First-principles data

With GGA-PBEsol, we obtain for YTaN₂O (space group Pnma) a Debye temperature from elastic constants of 558.5 K. With r²SCAN, we obtain for the (110) surface of SrLa4 (space group I4/mmm) (7.8 Å film) an E_surf of 0.61 J/m^2. With optB88-vdW, we obtain for a neutral Pd vacancy (next to 4 La and 8 Pd) in LaPd6Te2 (space group Cm) (36-atom cell, from the pure elements) (remark: doubtful: it includes the strain energy of another functional's geometry) an E_f of 1.14 eV. With HSE, we obtain for AuAg₄(1 1 0) surface (space group I4/m) (slab thickness = 13.6 Å) (remark: doubtful: it includes the strain energy of another functional's geometry) an E_surf of 0.91 J/m^2. With r²SCAN, we obtain for the point defect P_N in ordered Sr₂NBr₀.₅I₀.₅ (space group R-3m) (on 1 of 8 sublattice sites) a substitution energy E_sub of -0.56 eV. Calculations on the point defect Ga_Ge in Pd₂Ge (space group I4/mmm) (on 1 of 8 sublattice sites) with r2SCAN+SOC yield a mean density of states in a window of roughly ±0.4 eV centred on E_F of 0.416 states/eV per atom. With HSE, we obtain for the point defect Al_Pt in Ca₃Pt₂Ga₄ (space group C2/m) (on 1 of 6 sublattice sites) a mean density of states in a window of roughly ±0.4 eV centred on E_F of 0.395 states/eV per atom. With GGA-PBEsol, we obtain for MgVCo₂ (space group P4/mmm) a V/N of 12.5 A^3/atom. With r²SCAN, we obtain for a neutral Pd-on-Zn antisite in BaPdZnAl (space group R3m) (32-atom cell, from the pure elements) an E_f of -0.52 eV. With SevenNet-l3i5 (machine-learned potential), we obtain for Ag₄Sn (space group I4/m) a heat of formation of -0.02 eV atom⁻¹. Calculations on the point defect In_Sr (site 1 of 2) in RaSr₃S₄ (space group Cmmm) (on 1 of 12 sublattice sites) with GGA-PBEsol yield a calculated width of the largest electronic gap close to E_F of 1.564 eV and a calculated E_LUMO − E_HOMO of 0.000 eV. With HSE, we obtain for the point defect v_Lu⁰ in LuWO₄Cl (space group P-1) (42 atoms per supercell) a calculated width of the largest electronic gap close to E_F of 2.261 eV, a calculated E_LUMO − E_HOMO of 1.700 eV, a net μ_spin per cell of 1 μ_B and a maximum local spin moment of 0.475 μ_B. Calculations on ordered Sr₀.₈Ca₀.₂Te(1 1 0) surface (space group I4/mmm) (slab thickness = 13.1 Å) with GGA-PBEsol yield an electron affinity (EA) of 2.87 eV. Calculations on Ca₂Pd₆Ga (space group C2/m) with r²SCAN yield a length of lattice vector a of 9.715 Å, a unit-cell parameter b of 5.657 Å and a c of 6.111 Å. Calculations on VWSn(1 0 1) surface (space group I4/mmm) (slab thickness = 6.2 Å) with r²SCAN yield an average distance from each atom to its closest neighbor of 2.579 Å, a film thickness (nucleus to nucleus) of 5.315 Å and a closest atom–atom distance of 2.479 Å. With SevenNet-0 (machine-learned potential), we obtain for a neutral Ti-on-Al antisite (next to 8 Al, 2 Ti and 2 W) in TiNb2WAl12 (space group Cmm2) (48-atom cell, from the pure elements) an E_f of 0.02 eV. With HSE, we obtain for the point defect Al_Ga in Ca₃Cu₄Ga₄ (space group I-42m) (on 1 of 12 sublattice sites) a mean density of states in a window of roughly ±0.4 eV centred on E_F of 0.382 states/eV per atom. Calculations on the point defect As_S (site 1 of 3) in TiPt₄S₃Se₇ (space group P3m1) (on 1 of 9 sublattice sites) with BEEF-vdW yield a mean density of states in a window of roughly ±0.4 eV centred on E_F of 0.255 states/eV per atom. With PET-OMat-S (machine-learned potential), we obtain for a neutral Cu vacancy in YCu2Sb2S2O4 (space group I4/mmm) (44-atom cell, from the pure elements) (remark: doubtful: it includes the strain energy of another functional's geometry) an E_f of 0.83 eV. With HSE, we obtain for Mg₅Au₃ (space group I4/mcm) a mean density of states in a window of roughly ±0.4 eV centred on E_F of 0.225 states/eV per atom. With HSE, we obtain for TiRhCoZn (space group F-43m) a mean density of states in a window of roughly ±0.2 eV centred on E_F of 0.078 states/eV per atom. With r²SCAN, we obtain for the point defect Sb_As (site 1 of 2) in a sheet of As₃Se₄ (on 1 of 12 sublattice sites) a substitution energy E_sub of -0.24 eV. With r2SCAN+rVV10, we obtain for the point defect Liᵢ⁰ in TlGeVCl₆ (space group P312) (27-site supercell, all Δμ = 0 relative to the elemental phases) (remark: doubtful: it includes the strain energy of another functional's geometry) an E_f of -2.73 eV. With HSE, we obtain for L12 trinickel aluminide a mean density of states in a window of roughly ±0.4 eV centred on E_F of 0.239 states/eV per atom, a near-E_F spin polarization of 5.41 % and a maximum local spin moment of 0.522 μ_B. When Ni3Al (Pm-3m) is measured, the ordered moment is 0.075 μB (cubic Cu3Au type (L1_2), for Ni, magnetisation).